Computed values

Task: estimate the PBE0@PBE result for a sheet of HfZrPt2Se8.
Answer: ionization potential 6.27 eV

Task: estimate the PW91 result for the (010) surface of Mg2STe (Cm) (4.3 Å film).
Answer: ionization potential 6.16 eV

Q: What does PBE+D3(BJ) give for the (110) surface of BaSrBiCl (P4/mmm) (13.2 Å film)?
A: The ionization potential is 3.25 eV.

Task: estimate the DFT-LDA result for the (11-20) face of Ga₂NP (P3m1, trigonal) (5.3 Å film).
Answer: ionization potential 5.63 eV

Task: estimate the PBE+D3(BJ) result for the (11-20) surface of Na3Cl2Br (P-6m2) (4.0 Å film).
Answer: ionization potential 6.99 eV

When TiO2 (P42/mnm) is measured, the ionisation energy is 7.36 eV (single crystal, (001) face, photoelectron spectroscopy).
Task: estimate the r2SCAN meta-GGA result for the (001) surface of baddeleyite-type TiO2 (P21/c) (7.4 Å film).
Answer: ionization potential 8.05 eV

Q: What does DFT (PBE) give for the (010) face of ordered Si₀.₅Sn₀.₅ (Imm2, orthorhombic) (7.4 Å film, hydrogen-capped)?
A: The ionization potential is 4.75 eV.

Task: estimate the HSE06@PBE result for the (0001) face of β-Ge₃N₄ (7.7 Å film).
Answer: ionization potential 6.79 eV

Q: What does HSE06@PBE give for the (11-20) face of ordered AgCl₀.₅Br₀.₅ (R-3m, rhombohedral) (6.1 Å film)?
A: The ionization potential is 6.63 eV.

Task: estimate the PBE+D3(BJ) result for a two-dimensional crystal of HfZr₂Se₆ (R-3, rhombohedral) (1 layer).
Answer: ionization potential 5.50 eV

Task: estimate the PBE+D3(BJ) result for a two-dimensional crystal of Bi₂Te₂Se (R-3m, rhombohedral) (3 layers).
Answer: ionization potential 4.99 eV

Task: estimate the DFT (PBE) result for the (001) face of theta-Al₂O₃ (5.5 Å film).
Answer: ionization potential 6.64 eV

Task: estimate the HSE06@PBE result for a two-dimensional crystal of ordered Sn₀.₅Ge₀.₅Se (Pmc2₁, orthorhombic) (1 layer) (remark: doubtful).
Answer: ionization potential 4.61 eV

Task: estimate the DFT-LDA result for a two-dimensional crystal of SnSb₂Te₄ (R-3m, rhombohedral) (1 layer).
Answer: ionization potential 5.14 eV

Q: What does RPBE give for the (111) face of cubic Mg₂Si (14.6 Å film)?
A: The ionization potential is 3.19 eV.

Task: estimate the HSEsol result for the (11-20) face of Cd₂HgSeTe₂ (P3m1, trigonal) (6.7 Å film).
Answer: ionization potential 5.77 eV

Q: What does r2SCAN+rVV10 give for a two-dimensional crystal of ordered BiBr₁.₅I₁.₅ (Cm, monoclinic) (2 layers) (remark: doubtful)?
A: The ionization potential is 6.74 eV.

Task: estimate the r2SCAN+D4 result for the (100) surface of SrCu2O3 (Pmmn) (4.0 Å film).
Answer: ionization potential 4.46 eV

Task: estimate the DFT (PBE) result for a (110)-oriented slab of AlSb (about 9 Å thick).
Answer: ionization potential 4.88 eV

When SiO2 (amorphous) is measured, the ionisation energy is 9.4 eV.
Q: What does DFT (PBEsol) give for the (101) surface of stishovite (SiO2) (P42/mnm) (9.0 Å film)?
A: The ionization potential is 7.04 eV.

Q: What does PW91 give for the (110) surface of gamma-CuBr (F-43m) (3.9 Å film)?
A: The ionization potential is 4.92 eV.

Task: estimate the PBE+D3(BJ) result for a two-dimensional crystal of MoSSe (P6₃mc, hexagonal) (2 layers) (remark: doubtful).
Answer: ionization potential 4.46 eV

Measurements on HgS (phase not stated) find an ionisation energy of 5.9 eV (photoelectric threshold).
Task: estimate the DFT (PBEsol) result for the (110) face of beta-HgS (F-43m, cubic) (8.3 Å film).
Answer: ionization potential 5.54 eV

Task: estimate the DFT (PBE) result for a two-dimensional crystal of W₂MoS₃Se₃ (remark: doubtful).
Answer: ionization potential 5.32 eV